{"formula": "1T-TiSe2", "case": "sulfur-for-selenium substitution, 1 of 18 replaced", "xc": "rev-vdW-DF2", "near-Fermi-level density of states (DOS, window half-width ≈ 0.4 eV) [states/eV per atom]": 0.365}
{"formula": "HfTiO4", "sg": "I41md", "case": "(110) surface, 9.4 Å film", "xc": "optB88-vdW", "ionization potential [eV]": 7.89}
{"formula": "BeZnSTe", "sg": "R3m, No. 160", "case": "(11-20) slab, film thickness 7.8 Å", "xc": "HSE06@PBE", "ionization potential [eV]": 5.80}
{"formula": "alpha-quartz BeF2", "xc": "HSE06@PBE", "theoretical widest band gap in the vicinity of the Fermi level [eV]": 10.47, "theoretical highest occupied to lowest unoccupied eigenvalue gap [eV]": 10.47}
{"formula": "Ge3Bi2Te6", "sg": "Cm, No. 8", "case": "boron-for-germanium substitution (site 2 of 3), 1 of 9 replaced", "xc": "rVV10", "lattice constant a [Å]": 7.463, "b lattice parameter [Å]": 4.307, "length of lattice vector c [Å]": 22.16, "mean dopant-site bond length (CN = 3) [Å]": 2.233, "relative change in mean atomic volume [%]": -0.746}
{"formula": "BiNbC2", "sg": "R3m, No. 160", "case": "2D slab, layer count 1", "xc": "vdW-DF", "remark": "doubtful", "ionization potential [eV]": 5.75}
{"formula": "PbSb2O6", "sg": "P-31m", "case": "neutral Pb-on-Sb antisite, 27-atom cell, from the pure elements", "xc": "PBE", "remark": "doubtful", "E_form [eV]": 3.74}
{"formula": "tetragonal LaC2", "sg": "I4/mmm", "case": "(001) surface, 9.8 Å film", "xc": "PBE+D3(BJ)", "remark": "doubtful: it includes the strain energy of another functional's geometry", "surface energy per unit area [J m⁻²]": 1.07}
{"formula": "Sn4Se3S5", "sg": "Cm, No. 8", "case": "2D slab, thickness of 2 layers", "xc": "HSE06", "remark": "doubtful", "ionization potential [eV]": 6.82}
{"formula": "CSi3", "sg": "Pm, No. 6", "xc": "r2SCAN+rVV10", "near-Fermi-level density of states (DOS, window half-width ≈ 0.4 eV) [states/eV per atom]": 0.161}
{"formula": "NbSiC2", "sg": "P63mc", "case": "(10-10) surface, 8.3 Å film", "xc": "SevenNet-l3i5 (machine-learned potential)", "surface energy per unit area [J m⁻²]": 1.54}
{"formula": "Nb2WVO8", "sg": "Cmm2, No. 35", "case": "(0 1 0) slab, film thickness 3.4 Å", "xc": "HSE03", "remark": "not the ground state", "theoretical bandgap energy [eV]": 0.00}
{"formula": "In2AlP2As", "sg": "P3m1, No. 156", "case": "(11-20) slab, film thickness 4.2 Å", "xc": "PBE", "⟨dNN⟩ [Å]": 2.438, "film thickness (nucleus to nucleus) [Å]": 2.967, "smallest interatomic separation [Å]": 2.308}
{"formula": "B2 CsCl", "xc": "r2SCAN", "lattice constant a [Å]": 4.140, "measured": "a = 4.115 Å (diffraction)"}
{"formula": "LaB6", "sg": "Pm-3m, No. 221", "case": "calcium-for-lanthanum substitution, 1 of 8 replaced", "xc": "PET-MAD-S 1.6 (machine-learned potential)", "substitutional energy [eV]": 0.65}
{"formula": "LaSe", "sg": "Immm", "xc": "PBE", "theoretical bandgap energy [eV]": 0.00, "measured": "LaSe (NaCl type, Fm-3m): band gap 0 eV (a metal, no gap)"}